{"formula": "In2LiKSe4", "sg": "I-4", "xc": "DD-r2SCANH", "calculated band gap [eV]": 2.96}
{"formula": "chalcopyrite zinc germanium diphosphide", "xc": "DD-RSH-CAM", "calculated band gap [eV]": 1.85, "measured": "band gap 2.0 eV (single crystal, absorption edge and electroreflectance)"}
{"formula": "FeAlSr6O2", "sg": "Fm-3m", "case": "uniaxially strained by -1.5% along [111]", "xc": "WC", "calculated band gap [eV]": 0.00}
{"formula": "silver tetracyanoborate", "sg": "P-43m", "case": "[001] axis strained by -3%, remaining dimensions unchanged", "xc": "DFT-HSE06", "calculated band gap [eV]": 5.85}
{"formula": "strontium zirconium trioxide", "sg": "R-3", "xc": "DD-RSH-CAM", "calculated band gap [eV]": 7.82}
{"formula": "Si3Ge3N8", "sg": "R-3m", "xc": "DFT-HSE06", "calculated band gap [eV]": 3.03}
{"formula": "MoTi3CN3", "sg": "R3m", "xc": "DFT-HSE06", "calculated band gap [eV]": 0.00}
{"formula": "niobium diphosphide", "sg": "C2/m", "case": "under biaxial strain of +0.5% in the (001) plane", "xc": "r2SCAN+D3(BJ)", "calculated band gap [eV]": 0.00}